Simulation summary

Task: estimate the PBE result for Ge3Si (space group P-4m2) (+1% uniaxial strain along [001]).
Answer: mean transverse strain -0.251 %

Q: What does MACE-MPA-0 (machine-learned potential) give for Mn2GaAl2Ge (space group P4mm)?
A: The shear modulus (Hill average) is 45.78 GPa, the Young's modulus (Hill average) is 118.4 GPa, the elastic constant C11 is 145.5 GPa, the elastic constant C12 is 49.11 GPa, the elastic constant C13 is 66.93 GPa and the elastic constant C33 is 229.3 GPa.

Task: estimate the r2SCAN+D3(BJ) result for trigonal Se (P = 2 GPa).
Answer: volume 24 Å³/atom
As measured, Se (P3121) at ambient pressure has a volume of 27.26 Å³/atom (diffraction).

Q: What does PBE give for InAl3O6 (space group R3) (+1.5% biaxial strain in the (10-10) plane)?
A: The volume is 10 Å³/atom.

Q: What does PBE+D3(BJ) give for As6 Ga1 In7 Sb2 (space group Pm, #6) (remark: doubtful: it includes the strain energy of another functional's geometry)?
A: The formation energy is -0.2 eV/atom.

Task: estimate the r²SCAN result for Bi1 Na1 O6 Ti2 (space group R3, #146).
Answer: volume 12 Å³/atom

Task: estimate the rigid-ion Morse (force field) result for Ba1 O6 Sr1 Zr2 (space group Pmm2, #25) (uniaxial strain ε = -2% along [100]) (remark: doubtful).
Answer: energy relative to the unstrained cell 7.164 meV/atom and uniaxial stress, positive in tension -8.175 GPa

Task: estimate the rev-vdW-DF2 result for MnI2 (space group P-3m1) (at 4 GPa) (remark: not the ground state).
Answer: volume 29 Å³/atom

Q: What does LDA give for Ga1 In1 S2 (space group P-6m2, #187)?
A: The elastic constant C13 is 13.80 GPa, the elastic constant C33 is 41.83 GPa and the elastic constant C44 is 10.46 GPa.

Q: What does GFN1-xTB (tight binding) give for Ge1 N4 Si2 (space group P21/m, #11) (uniaxial strain ε = -2% along [010])?
A: The mean electron effective mass is 0.94 m_e.

Q: What does PBEsol give for Mg4 O7 Zn3 (space group R-3m, #166) (uniaxial strain ε = +0.75% along [0001])?
A: The hole mass (harmonic mean over directions) is 1.105 m_e, the energy relative to the unstrained cell is 0.416 meV/atom and the uniaxial stress, positive in tension is 2.106 GPa.

Q: What does PET-MAD-S 1.6 (machine-learned potential) give for Al1 N4 Sc1 Y2 (space group P2/m, #10)?
A: The bulk modulus is 175 GPa.

Q: What does r²SCAN give for Au2 Th1 (space group P6/mmm, #191) (P = 6 GPa)?
A: The lowest optical phonon at the zone centre (negative if imaginary) is 68.95 cm⁻¹.

Q: What does PBE give for Al1 In1 N4 Y2 (space group P-4m2, #115) (uniaxial strain ε = +0.5% along [100])?
A: The volume is 15 Å³/atom.

Q: What does PBE give for H2 Na2 O1 Se1 (space group Pm, #6) (P = 12 GPa) (remark: doubtful)?
A: The mean electron effective mass is 0.30 m_e.

Q: What does r²SCAN give for Co2 La1 O6 Y1 (space group P-3m1, #164) (remark: not the ground state)?
A: The density of states within about 0.2 eV of the Fermi level is 0.173 states/eV per atom, the spin polarisation near the Fermi level is -32.62 % and the largest spin moment on one atom is 1.754 μB.

Task: estimate the WC result for MoMnB8 (space group P2/m).
Answer: net magnetic moment 0.1 μB/atom

Task: estimate the PBE result for a two-dimensional crystal of S1 Te1 Ti1 (in-plane uniaxial ε = -1.5%, ⊥ shortest lattice translation).
Answer: density of states within about 0.2 eV of the Fermi level 0.316 states/eV per atom

Task: estimate the rev-vdW-DF2 result for AlB5N4P2 (space group P3m1) (at 1.5 GPa).
Answer: change in volume -8.789 %

Task: estimate the PBE result for C4 La1 Zr1 (space group C2/m, #12).
Answer: volume 14 Å³/atom

Q: What does PBEsol give for As1 Ga1 In1 N1 (space group R3m, #160) (ε_biax = +1% in the (11-20) plane)?
A: The lattice constant a is 3.622 Å, the lattice constant c is 20.04 Å, the density is 6.049 g/cm³, the mean distance to the nearest neighbour is 2.237 Å, the shortest distance from N to its first shell of neighbours is 2.118 Å and the longest distance from N to its first shell of neighbours is 2.173 Å.

Task: estimate the PW91 result for Ba1 Hg2 Se4 Sn1 (space group I222, #23) (remark: doubtful: it includes the strain energy of another functional's geometry).
Answer: formation energy -0.7 eV/atom

Q: What does PBEsol give for Ga1 In1 Sb2 (space group P3m1, #156) (ε_biax = +1% in the (0001) plane)?
A: The energy relative to the unstrained cell is 1.485 meV/atom and the mean in-plane stress, positive in tension is 0.968 GPa.

Q: What does PBE give for C1 Si1 (space group P63mc, #186) (ε_biax = -0.8% in the (0001) plane)?
A: The lattice constant a is 3.070 Å, the lattice constant c is 40.56 Å, the density is 3.218 g/cm³, the mean distance to the nearest neighbour is 1.883 Å, the shortest distance from C to its first shell of neighbours is 1.882 Å and the longest distance from C to its first shell of neighbours is 1.902 Å.
Experiment gives unstrained C1 Si1 (hexagonal, P63mc) a density of 3.16 g/cm³.